DFT results

trigonal TiSnS₃Se [P3m1], +2.4% biaxial strain parallel to (0001) | r²SCAN+rVV10 | volume 22.7 Å³ per atom
trigonal Mg₂ZnO₃ (magnesium zinc oxide) [P-3m1], ε_[1-100] = +1.6%, uniaxial | LDA | electron effective mass 0.30 electron masses
trigonal Na₂ThN₂ (sodium thorium nitride) [P-3], at a pressure of 6 GPa | HSE06+D4 | calculated band gap 3.14 eV
rocksalt BiSe | PW91 | volume 29.1 Å³ per atom; vs measured: volume 26.87 Å³/atom (diffraction)